Within HSE06+D3, beta-gallium selenide (+2% uniaxial strain along [11-20], other dimensions held) is found to have a calculated smallest direct gap of 1.725 eV, an energy relative to the unstrained cell of 3.179 meV/atom and a uniaxial stress, positive in tension of 1.895 GPa. Measurements on unstrained GaSe (P63/mmc) find a smallest direct gap of 1.97 eV (powder, diffuse reflectance). ScMn2 (Fd-3m) (on the lattice of ScOs2) was studied in GGA-PBEsol, where its density of states within about 0.2 eV of the Fermi level equals 1.563 states/eV per atom, its spin polarisation near the Fermi level equals 41.63 %, its shear modulus (Hill average) equals 31.82 GPa, its Young's modulus (Hill average) equals 79.86 GPa, its elastic constant C11 equals 78.80 GPa and its elastic constant C12 equals 41.96 GPa. Within rev-vdW-DF2, TaHf2S3Se3 (Cm) is found to have a formation energy of -1.33 eV per atom. Within MACE-MPA-0 (machine-learned potential), Co3Pt2PdNi2 (Pmmm) (+1.2% uniaxial strain along [001]) is found to have an energy relative to the unstrained cell of 1.068 meV/atom and a uniaxial stress, positive in tension of 2.217 GPa. Within PET-OMAD-S (machine-learned potential), CdMgZn3O5 (P1) (+2.4% uniaxial strain along [010]) is found to have an energy relative to the unstrained cell of 2.116 meV/atom and a uniaxial stress, positive in tension of 2.373 GPa. CoFe (Pnma) was studied in GGA-PBEsol, where its calculated band gap equals 0.00 eV. In the lab, CoFe (phase not stated) shows a band gap of 0 eV (metallic, no gap). Within GGA-PBEsol, Sr2Cr3O3S2 (Pbam) is found to have a formation energy of -1.64 eV per atom. Within PET-OMat-S (machine-learned potential), Fe2Ni12GaSn (I4/mmm) is found to have a formation energy of -0.14 eV per atom. V3NiS6 (R-3) was studied in PBEsol+DMFT, where its largest lasting moment of a d shell in the paramagnet equals 1.063 μB, its largest instantaneous moment of a d shell equals 2.046 μB and its mass enhancement of the quasiparticles equals 1.979. Within PBEsol+DMFT, A15 V3Pt is found to have a largest lasting moment of a d shell in the paramagnet of 0.315 μB, a largest instantaneous moment of a d shell of 1.911 μB and a mass enhancement of the quasiparticles of 1.332. Within SCAN, GeSiO4 (P-421m) (-0.8% biaxial strain in the (001) plane) is found to have a volume of 8.5 Å³ per atom. BiTaSe4 (Pnna) was studied in HLE16, where its calculated band gap equals 0.00 eV. Within TM, SrCoCuGa2 (P4/mmm) is found to have a volume of 19.0 Å³ per atom. Mg2TiPb (P4/mmm) was studied in MACE-MPA-0 (machine-learned potential), where its shear modulus (Hill average) equals 30.50 GPa, its Young's modulus (Hill average) equals 77.05 GPa, its elastic constant C11 equals 87.44 GPa, its elastic constant C12 equals 48.54 GPa, its elastic constant C13 equals 37.10 GPa and its elastic constant C33 equals 72.72 GPa. Within r²SCAN+D3(BJ), CuZnS2 (P3m1) is found to have a density of states within about 0.2 eV of the Fermi level of 0.471 states/eV per atom and a mean Fermi velocity of 3.965 10⁵ m/s. Within PET-OMat-S (machine-learned potential), CaPb3 (Pm-3m) (-3% biaxial strain in the (001) plane, other dimensions held) is found to have an energy relative to the unstrained cell of 12.89 meV/atom and a mean in-plane stress, positive in tension of -2.442 GPa. CaCu4As2 (R-3m) was studied in r²SCAN, where its volume equals 15.9 Å³ per atom. Within GGA-PBEsol, Co4Pd3Ni3 (P3m1) (+1% uniaxial strain along [11-20]) is found to have a density of states within about 0.2 eV of the Fermi level of 1.151 states/eV per atom, a spin polarisation near the Fermi level of -68.05 %, a largest spin moment on one atom of 1.887 μB, an energy relative to the unstrained cell of 0.959 meV/atom and a uniaxial stress, positive in tension of 2.405 GPa. Within r²SCAN, LaCoGe6 (P4/mmm) is found to have a volume of 19.3 Å³ per atom. Within r²SCAN, Ru9Pt (P-6m2) (at 2.5 GPa) is found to have a density of states within about 0.2 eV of the Fermi level of 0.841 states/eV per atom. Within HSE, Cd4Hg3S6Se (R3m) is found to have a density of 5.980 g/cm³, a mean distance to the nearest neighbour of 2.564 Å, a lattice constant a of 4.202 Å, a lattice constant c of 72.06 Å and a mean distance from the Hg site to its 4 nearest neighbours of 2.578 Å. Within TM, In2Al2NAs3 (P-4m2) is found to have a formation energy of -0.15 eV per atom. Within SOGGA11, Co3Pt2 (P-3m1) (+1.5% biaxial strain in the (0001) plane, other dimensions held) is found to have a net magnetic moment of 1.12 μB per atom. Within GGA-PBEsol, palmierite-type K2PbMo2O8 (remark: doubtful) is found to have a mean electron effective mass of 1.47 electron masses.